First-principles data

rhombohedral CuLaSeTe [No. 166] | r²SCAN | volume: 27.5 Å³/atom
monoclinic AgLi3Si2O6 [No. 4] | SevenNet-0 (machine-learned potential) | volume: 11.4 Å³/atom
tetragonal Al2AgNaS4 [No. 82] | LDA | volume: 21.0 Å³/atom
Zr4Te3Se [C2] | r²SCAN | volume: 23.3 Å³/atom
monoclinic ZnCu2SiSSe3 [No. 8] | r2SCAN-L | volume: 20.5 Å³/atom
tetragonal IrLaAsO [No. 129] | PBEsol | volume: 17.6 Å³/atom
orthorhombic iron diboride [No. 59] | HSE06 | volume: 7.4 Å³/atom; vs experiment: FeB2 (P6/mmm): volume = 8.12 Å³/atom (diffraction)
trigonal VZrI6 [No. 162], at 2 GPa | r2SCAN+D3(BJ) (remark: not the ground state) | volume: 34.0 Å³/atom
MoSi [P213] | PBEsol | volume: 14.1 Å³/atom
Sr3Ga2O6 [I4/mmm] | PBEsol | volume: 13.5 Å³/atom
GeO2 [Ima2], +2% uniaxial strain along [100] | PBEsol | volume: 19.0 Å³/atom; vs experiment: unstrained GeO2 (P42/mnm): volume = 9.21 Å³/atom (diffraction)
ZrRhAl2 [Cmcm] | PET-OMat-S (machine-learned potential) | volume: 17.1 Å³/atom
monoclinic Al4PdCu3Zr4 [No. 10] | HSE06 | volume: 16.6 Å³/atom
La2BiO2 [I4/mmm] | HSE06 | volume: 23.6 Å³/atom
BaSrO2 [P4/mmm] | r²SCAN | volume: 19.4 Å³/atom
monoclinic Sn4PbMgS6 [No. 10] | r²SCAN | volume: 24.1 Å³/atom
monoclinic VMg3O4 [No. 13], -1.2% biaxial strain in the (100) plane | PBEsol | volume: 9.2 Å³/atom
hexagonal VZrB4 [No. 191], 2 + 2 superlattice | SCAN | volume: 8.9 Å³/atom
tetragonal beryllium hydride [No. 122] | optB86b-vdW | volume: 8.0 Å³/atom; vs experiment: BeH2 (Ibam): volume = 8.09 Å³/atom (diffraction)
tetragonal tungsten digermanide [No. 139], -0.75% uniaxial strain along [100] | PBEsol | volume: 14.9 Å³/atom
In2Ni2BiSb [P-4m2] | LDA | volume: 19.9 Å³/atom
trigonal SnTi2Sr3O9 [No. 164] | PBEsol | volume: 12.3 Å³/atom
L10 PtPd [P4/mmm] | OFR2 | volume: 14.8 Å³/atom
orthorhombic tantala [No. 59], +1.6% biaxial strain in the (100) plane | PET-OMAD-S (machine-learned potential) | volume: 14.0 Å³/atom; vs experiment: unstrained Ta2O5 (Pmmm): volume = 12.73 Å³/atom (diffraction)